With vdW-DF2, we obtain for karrooite (magnesium dititanate) in Cmcm an isotropic shear modulus of 69.6 GPa, an isotropic Young's modulus of 181 GPa, an isotropic Poisson's ratio of 0.302, an elastic constant C11 of 286 GPa, an elastic constant C12 of 136 GPa and an elastic constant C13 of 98.6 GPa. Measurements on it find a Young's modulus of 241 GPa (polycrystal).

With r²SCAN, we obtain for rock-salt LiBr in Fm-3m an isotropic shear modulus of 18.5 GPa, an isotropic Young's modulus of 45.5 GPa, an isotropic Poisson's ratio of 0.228, an elastic constant C11 of 48.0 GPa, an elastic constant C12 of 17.8 GPa and an elastic constant C13 of 17.8 GPa. Measurements on it find a shear modulus of 15.02 GPa (NaCl structure, polycrystal, 298 K, Voigt-Reuss-Hill average of single-crystal constants, from single-crystal elastic constants), a Young's modulus of 37.67 GPa (NaCl structure, polycrystal, 298 K, Voigt-Reuss-Hill average of single-crystal constants, from single-crystal elastic constants), a Poisson's ratio of 0.256 (298 K, isotropic value quoted from compiled elastic data), a C11 of 39.4 GPa (rocksalt) and a C12 of 18.7 GPa (NaCl structure, single crystal, 298 K, adiabatic, ultrasonic).

Calculations on body-centered cubic wolfram with HSE06+D3 yield an isotropic shear modulus of 194 GPa, an isotropic Young's modulus of 492 GPa, an isotropic Poisson's ratio of 0.270, an elastic constant C11 of 638 GPa, an elastic constant C12 of 216 GPa and an elastic constant C13 of 216 GPa. Measurements on it find a shear modulus of 160 GPa (298 K, annealed), a Young's modulus of 410 GPa (bcc), a Poisson's ratio of 0.28 (bcc), a C11 of 517 GPa (bcc, single crystal) and a C12 of 198 GPa (bcc, single crystal, 298 K).

Calculations on layered perovskite SRO214 with optB86b-vdW yield an isotropic shear modulus of 66.3 GPa, an isotropic Young's modulus of 173 GPa, an isotropic Poisson's ratio of 0.303, an elastic constant C11 of 248 GPa, an elastic constant C12 of 143 GPa and an elastic constant C13 of 73.3 GPa. Measurements on Sr2RuO4 (I4/mmm) find a shear modulus of 66.79 GPa (single crystal, 295 K), a C11 of 232 GPa (single crystal, 300 K, resonant ultrasound spectroscopy), a C12 of 106 GPa (single crystal, 300 K, resonant ultrasound spectroscopy) and a C13 of 85 GPa (tetragonal layered perovskite, single crystal, 4 K, resonant ultrasound spectroscopy).

With RPBE, we obtain for spinel Sn3N4 in Fd-3m an isotropic shear modulus of 90.1 GPa, an isotropic Young's modulus of 225 GPa, an isotropic Poisson's ratio of 0.247, an elastic constant C11 of 227 GPa, an elastic constant C12 of 109 GPa and an elastic constant C13 of 109 GPa. Experimentally, Sn3N4 (Fd-3m) has a shear modulus of 64 GPa (γ, spinel, nanoindentation).

Calculations on cubic caesium silver bismuth bromide with r2SCAN+rVV10 yield an isotropic shear modulus of 11.0 GPa, an isotropic Young's modulus of 29.1 GPa, an isotropic Poisson's ratio of 0.325, an elastic constant C11 of 49.1 GPa, an elastic constant C12 of 17.2 GPa and an elastic constant C13 of 17.2 GPa. In the lab, it shows a Young's modulus of 22.6 GPa, a C11 of 40.2 GPa (single crystal, 293 K, Brillouin light scattering) and a C12 of 19.4 GPa (single crystal, 293 K, Brillouin light scattering).

Calculations on rock salt tantalum(IV) carbide with r2SCAN+rVV10 yield an isotropic shear modulus of 236 GPa, an isotropic Young's modulus of 576 GPa, an isotropic Poisson's ratio of 0.223, an elastic constant C11 of 771 GPa, an elastic constant C12 of 134 GPa and an elastic constant C13 of 134 GPa. In the lab, it shows a shear modulus of 216 GPa (room-temperature experiment of Brown et al. 1966), a Young's modulus of 550 GPa, a Poisson's ratio of 0.24 (face centered cubic), a C11 of 550 GPa (B1, single crystal, neutron data) and a C12 of 150 GPa (B1, single crystal, neutron data).

Calculations on the cerium ruthenium silicide CeRu2Si2 in I4/mmm with OFR2 yield an isotropic shear modulus of 80.0 GPa, an isotropic Young's modulus of 205 GPa, an isotropic Poisson's ratio of 0.281, an elastic constant C11 of 266 GPa, an elastic constant C12 of 150 GPa and an elastic constant C13 of 90.1 GPa. Measurements on it find a C11 of 214.5 GPa (tetragonal ThCr2Si2-type, 300 K, elastic constants reported in earlier work), a C12 of 67 GPa (tetragonal ThCr2Si2-type, 300 K, elastic constants reported in earlier work) and a C13 of 80.6 GPa (tetragonal ThCr2Si2-type, 300 K, elastic constants reported in earlier work).

Calculations on diopside (calcium magnesium disilicate) in C2/c with vdW-DF3-opt2 yield an isotropic shear modulus of 70.5 GPa, an isotropic Young's modulus of 175 GPa, an isotropic Poisson's ratio of 0.243, an elastic constant C11 of 212 GPa, an elastic constant C12 of 75.5 GPa and an elastic constant C13 of 59.3 GPa. Experiment gives it a shear modulus of 67 GPa (clinopyroxene, 298 K), a Young's modulus of 160.3 GPa (diopside, isotropic mean value for mineral) and a Poisson's ratio of 0.25 (diopside, isotropic Voigt-Reuss-Hill average from single-crystal elastic constants).

Calculations on dimorphite (As4S3) in Pnma with rVV10 yield an isotropic shear modulus of 6.12 GPa, an isotropic Young's modulus of 16.1 GPa, an isotropic Poisson's ratio of 0.315, an elastic constant C11 of 23.0 GPa, an elastic constant C12 of 11.4 GPa and an elastic constant C13 of 11.6 GPa.

With OFR2, we obtain for α-moly disilicide an isotropic shear modulus of 190 GPa, an isotropic Young's modulus of 442 GPa, an isotropic Poisson's ratio of 0.162, an elastic constant C11 of 412 GPa, an elastic constant C12 of 117 GPa and an elastic constant C13 of 94.9 GPa. In the lab, MoSi2 (I4/mmm) shows a shear modulus of 164.8 GPa (tetragonal, sample density 5.991 g/cm3, about 96% dense), a Young's modulus of 421.69 GPa (293 K), a Poisson's ratio of 0.17 (ceramic), a C11 of 410 GPa (C11b, single crystal, 0 K values), a C12 of 104.2 GPa and a C13 of 83.8 GPa.

With BLYP, we obtain for cubic rubidium tetrahydridoborate in F-43m an isotropic shear modulus of 6.27 GPa, an isotropic Young's modulus of 15.7 GPa, an isotropic Poisson's ratio of 0.252, an elastic constant C11 of 21.9 GPa, an elastic constant C12 of 4.8 GPa and an elastic constant C13 of 4.8 GPa.

Calculations on cubic chromium(III) nitride with HSE yield an isotropic shear modulus of 211 GPa, an isotropic Young's modulus of 504 GPa, an isotropic Poisson's ratio of 0.196, an elastic constant C11 of 636 GPa, an elastic constant C12 of 97.0 GPa and an elastic constant C13 of 97.0 GPa. In experiments on it, the Young's modulus is 400 GPa (298 K). In experiments on CrN (Fm-3m), the Poisson's ratio is 0.22 (film) and the C11 is 540 GPa (film, X-ray diffraction strain analysis of a polycrystalline coating).

Calculations on spherocobaltite (cobaltous carbonate) with revPBE yield an isotropic shear modulus of 45.0 GPa, an isotropic Young's modulus of 118 GPa, an isotropic Poisson's ratio of 0.308, an elastic constant C11 of 199 GPa, an elastic constant C12 of 94.9 GPa and an elastic constant C13 of 58.9 GPa.

Calculations on rock salt calcium monoselenide in Fm-3m with GGA-PBEsol yield an isotropic shear modulus of 34.9 GPa, an isotropic Young's modulus of 85.5 GPa, an isotropic Poisson's ratio of 0.227, an elastic constant C11 of 118 GPa, an elastic constant C12 of 18.9 GPa and an elastic constant C13 of 18.9 GPa.

With HSE06+D3, we obtain for eulytite-type bismuth orthogermanate an isotropic shear modulus of 48.0 GPa, an isotropic Young's modulus of 115 GPa, an isotropic Poisson's ratio of 0.192, an elastic constant C11 of 130 GPa, an elastic constant C12 of 28.0 GPa and an elastic constant C13 of 28.0 GPa. When Bi4Ge3O12 (I-43d) is measured, the C11 is 115.8 GPa (single crystal, 298 K) and the C12 is 27 GPa (single crystal, 298 K).